Computed values

Task: estimate the MACE-MPA-0+D3(BJ) (machine-learned potential) result for monoclinic AlNbO4 (aluminum orthoniobate) (space group P2/c).
Answer: bulk modulus B0 190 GPa

Task: estimate the N12 result for RbCaH2F (space group P4/mmm).
Answer: C13 16.53 GPa, C33 110.8 GPa, C44 21.47 GPa, Poisson's ratio (Hill) 0.207, speed of sound (longitudinal, polycrystalline) 4.775 km/s and aggregate shear-wave velocity VS 2.901 km/s

Task: estimate the GFN1-xTB (tight binding) result for trigonal B4N3As (space group P3m1) (ε_biax = +1.2% in the (0001) plane).
Answer: energy difference ΔE with respect to the unstrained lattice 4.413 meV atom⁻¹ and average in-plane stress (tensile positive) 7.707 GPa

Task: estimate the rVV10 result for monoclinic ordered In2Se1.5S1.5 (space group Cm).
Answer: electron band mass 0.10 m0

Task: estimate the r²SCAN result for CsAlSeS (space group Ama2).
Answer: max. Γ phonon freq. (computed cell) 501.0 cm-1 and energy of mixing ΔE_mix (reference states: CsAlS2 and CsAlSe2, both in space group Ama2) -7.752 meV atom⁻¹

Q: What does HSEsol give for monoclinic K3TaSe3S (space group Cm) (remark: without LO-TO splitting)?
A: The ω_max(Γ) is 441 cm-1.

Task: estimate the LDA result for orthorhombic Rb2K2SeS (space group Pmn2_1) (ε_biax = +0.5% in the (010) plane).
Answer: calculated bandgap 1.86 eV

Task: estimate the MACE-MPA-0 (machine-learned potential) result for orthorhombic Nb4Mo3Ru (space group Pmmm).
Answer: cell volume per atom 16.7 Å^3/atom

Task: estimate the LDA (VWN) result for monoclinic IrCu2Al (space group P2/m).
Answer: calculated bandgap 0.00 eV

Q: What does HSE give for CdZnTe2 (space group Pmm2)?
A: The formation energy per atom is -0.60 eV atom⁻¹.

Q: What does PET-OMat-S (machine-learned potential) give for CaCrMnP2 (space group I-4m2) (remark: without LO-TO splitting)?
A: The ω_max(Γ) is 392 cm-1.

Task: estimate the optB88-vdW result for trigonal KInSe2 (space group P-3m1).
Answer: cell volume per atom 27.8 Å^3/atom
In experiments on KInSe2 (C2/c), the volume is 31.17 Å³/atom (diffraction).